| Compound | Space group | System | Theory | Cell volume per atom [Å³/atom] | measured |
|---|---|---|---|---|---|
| orthorhombic dibarium stannate | No. 70 | - | rigid-ion Morse (force field) | 20.8 | Ba2SnO4 (I4/mmm): volume 16.17 Å³/atom (diffraction) |
| YNi4Sn | Cmmm | - | mBEEF | 14.9 | - |
| orthorhombic KNaMgSiS<sub>4</sub> | No. 23 | - | MACE-MPA-0 (machine-learned potential) | 22.5 | - |
| tetragonal CsKMg<sub>2</sub>Sb<sub>2</sub> | No. 99 | - | r²SCAN | 35.1 | - |
| tetragonal Re<sub>3</sub>Si<sub>4</sub> | No. 139 | pressure: 4 GPa | r²SCAN | 12.8 | - |
| 4H-zinc(II) sulfide | No. 186 | -1.2% uniaxial deformation along [11-20] | r²SCAN | 19.5 | unstrained ZnS (4-layer polytype, P63mc): volume 19.81 Å³/atom (diffraction) |
| monoclinic CsRbAl<sub>2</sub>S<sub>4</sub> | No. 5 | - | optB88-vdW | 29.0 | - |
| NiCuAl2 | P3m1 | - | GGA-PBEsol | 13.1 | - |
| tetragonal Tl<sub>2</sub>HSI | No. 99 | - | DFT-LDA | 26.0 | - |
| HgZn3SeTe2S | Pm | - | DFT-LDA | 24.9 | - |
| orthorhombic NbV<sub>2</sub>C | No. 63 | - | PET-MAD-S 1.6 (machine-learned potential) | 11.9 | - |
| monoclinic Li<sub>4</sub>Zr<sub>2</sub>Se<sub>3</sub>S<sub>3</sub> | No. 8 | - | r²SCAN | 22.2 | - |
| orthorhombic K<sub>2</sub>Li<sub>4</sub>BiAs | No. 25 | - | HSE | 26.2 | - |
| ZrAl3-type Pd<sub>3</sub>In | - | - | PET-OMat-S (machine-learned potential) | 16.4 | - |
| WMoS3Te | P3m1 | - | optPBE-vdW | 20.6 | - |
| omega-phase titanium | - | +1.2% uniaxial deformation along [1-100] | GGA-PBEsol | 16.6 | unstrained Ti (P63/mmc): volume 17.66 Å³/atom (diffraction) |
| orthorhombic MgCd<sub>2</sub>Se<sub>2</sub>Te | No. 36 | - | GGA-PBEsol | 29.3 | - |
| tetragonal CaLaRu<sub>2</sub>Sn<sub>2</sub> | No. 99 | - | MACE-MPA-0 (machine-learned potential) | 25.0 | - |
| orthorhombic Pb<sub>4</sub>SnS<sub>3</sub>Te<sub>2</sub> | No. 44 | - | GGA-PBEsol | 28.4 | - |
| tetragonal tin(II) sulfide | No. 109 | - | BLYP | 28.6 | SnS (Pnma): volume 24.31 Å³/atom (diffraction) |
| rhombohedral MgSnTe<sub>2</sub> | No. 166 | pressure: 2 GPa | PET-OMAD-S (machine-learned potential) | 27.3 | - |
| rhombohedral Sn<sub>3</sub>SbO<sub>4</sub>F<sub>3</sub> | No. 146 | - | GGA-PBEsol | 17.8 | - |
| rhombohedral BaCrF<sub>6</sub> | No. 166 | - | GGA-PBEsol | 13.7 | volume 13.83 Å³/atom (diffraction) |
| Pb5SeTe4 | R3m | - | DFT-LDA | 39.9 | - |